Experimentally, ZnO (P63mc) has a bulk modulus of 142.6 GPa (wurtzite, x-ray diffraction under pressure). We ran PBEsol on wurtzite ZnO (P63mc) and found that its bulk modulus K is 146 GPa.

As measured, Li (Im-3m) has a bulk modulus of 11.556 GPa (isothermal, piston-cylinder compression). We ran PBEsol on body-centered cubic Li (initial structure: I-43d) and found that its bulk modulus K is 14 GPa.